Calculated properties

rock-salt yttrium(III) phosphide
functional: DFT-r2SCAN
density of states at the Fermi level: 0.074 states/eV per atom

CuTaO3 (Cmcm)
functional: DFT-PBE
mean electron effective mass: 1.14 m_e

ordered Ta0.5Nb1.5AsBi (Cm)
functional: DFT-PBEsol
formation energy: -0.20 eV/atom

PdNiGe2 (Pmc2_1), -4.5% (001) biaxial strain, out-of-plane dimension fixed
functional: PET-MAD-S 1.6 (machine-learned potential)
energy relative to the unstrained cell: 57.16 meV/atom
mean in-plane stress, positive in tension: -15.66 GPa

ordered Ga0.5Al0.5As0.5Sb0.5 (R3m), (10-10) biaxial strain, ε = -1%
functional: DFT-PBE
remark: without LO-TO splitting
highest zone-center phonon frequency: 320 cm-1

InOF (indium oxide fluoride) (Fddd)
functional: HSE06@PBE
computed smallest direct gap: 2.779 eV

HfPtTi (Pnma), 10 GPa
functional: r2SCAN+D3(BJ)
computed band gap: 0.00 eV

InAl2AsSb2 (Cm)
functional: HSEsol
computed band gap: 1.24 eV

HfGeSi4N8 (Pm)
functional: GFN1-xTB (tight binding)
remark: doubtful
hole mass (harmonic mean over directions): 3.599 m_e

ZrNiSi4 (R-3m), cell parameters taken from TiNiSi4
functional: DFT-PBE
density of states within about 0.2 eV of the Fermi level: 0.255 states/eV per atom

LiIO3 (P63), +3% uniaxial strain along [0001]
functional: DFT-PBEsol
remark: without LO-TO splitting
highest zone-center phonon frequency: 778 cm-1
observed: unstrained LiIO3 (P63): highest zone-centre phonon 848 cm⁻¹ (single crystal, E1 polar mode, Raman)

ordered TiGe0.5Si0.5O4 (C2/m), cell parameters taken from Sn2GeSiO8
functional: HSEsol
computed band gap: 2.41 eV

Be12Fe (I4/mmm)
functional: DFT (LDA)
density of states within about 0.4 eV of the Fermi level: 0.216 states/eV per atom

LuGe2 (Cmmm), +2% (100) biaxial strain, out-of-plane dimension fixed
functional: rev-vdW-DF2
density of states within about 0.2 eV of the Fermi level: 0.396 states/eV per atom
energy relative to the unstrained cell: 7.237 meV/atom
mean in-plane stress, positive in tension: 2.988 GPa

Sc3AlO6 (Pm)
functional: DFT-PBE
remark: doubtful
hole mass (harmonic mean over directions): 1.171 m_e

Sr2CuTl2O6 (Cmce), under uniaxial strain of -2.4% in the [010] direction
functional: MACE-MPA-0 (machine-learned potential)
volume: 15.0 Å³/atom

ZrTa3Nb4N8 (P3m1), +0.75% biaxial strain in the (0001) plane
functional: DFT-PBE
lattice constant a: 3.021 Å
lattice constant c: 22.27 Å
density: 10.54 g/cm³
mean distance to the nearest neighbour: 2.218 Å
shortest distance from Nb to its first shell of neighbours: 2.189 Å
longest distance from Nb to its first shell of neighbours: 2.245 Å

Cd3SnS2Se2 (P3m1)
functional: RPBE
volume: 30.7 Å³/atom

delafossite silver aluminium oxide (R-3m)
functional: DFT-PBEsol
computed smallest direct gap: 2.829 eV

A-type Y2O3 (P-3m1)
functional: DFT-PBE
bulk modulus: 140 GPa
observed: Y2O3 (Ia-3): bulk modulus 148.9 GPa (polycrystal, 99.7% dense, ultrasonic)

ordered W0.75Mo0.25Se3 (P4), 1 GPa
functional: GFN1-xTB (tight binding)
computed smallest direct gap: 0.380 eV

GaAlSb2 (P3m1)
functional: DFT (LDA)
lattice constant a: 4.295 Å
lattice constant c: 7.084 Å
density: 4.991 g/cm³
mean distance to the nearest neighbour: 2.634 Å

Hf2Mo3N5 (I4/mmm)
functional: DFT (LDA)
formation energy: -1.42 eV/atom

KAuMnS2 (I-4m2)
functional: DFT-PBE
remark: not the ground state; doubtful: the gap is so narrow that the bands may be inverted
hole mass (harmonic mean over directions): 1.681 m_e

PbTaGe2 (Pmm2)
functional: PET-OMAD-S (machine-learned potential)
lowest optical phonon at the zone centre (negative if imaginary): -78.11 cm⁻¹

MnZnS2 (Cm), (010) biaxial strain, ε = -2%
functional: DFT-HSE06
largest spin moment on one atom: 4.329 μB

NiSc (Pm-3m), (001) biaxial strain, ε = -3%
functional: DFT-r2SCAN
lowest optical phonon at the zone centre (negative if imaginary): 212.0 cm⁻¹

N-phase sodium metaniobate, under uniaxial strain of -1.5% in the [0001] direction
functional: DFT-PBE
volume: 12.2 Å³/atom
observed: unstrained NaNbO3 (R3c): volume 11.93 Å³/atom (84 K, diffraction)

ordered Sn0.25Ge0.75Se (Pm), under uniaxial strain of +1.5% in the [010] direction
functional: rev-vdW-DF2
lattice constant a: 4.358 Å
lattice constant b: 4.023 Å
lattice constant c: 11.23 Å
density: 5.504 g/cm³
mean distance to the nearest neighbour: 2.613 Å
shortest distance from Ge to its first shell of neighbours: 2.558 Å

C11b tungsten silicide, (001) biaxial strain, ε = -2.4%
functional: MACE-MPA-0 (machine-learned potential)
energy relative to the unstrained cell: 34.28 meV/atom
mean in-plane stress, positive in tension: -17.57 GPa

BiInSe3, sheet, +3.6% uniaxial strain in its plane, at right angles to a shortest lattice vector, other dimensions held
functional: HSE06@PBE
electron affinity: 4.94 eV

W2MoO9 (P4/mmm)
functional: DFT (LDA)
computed band gap: 0.00 eV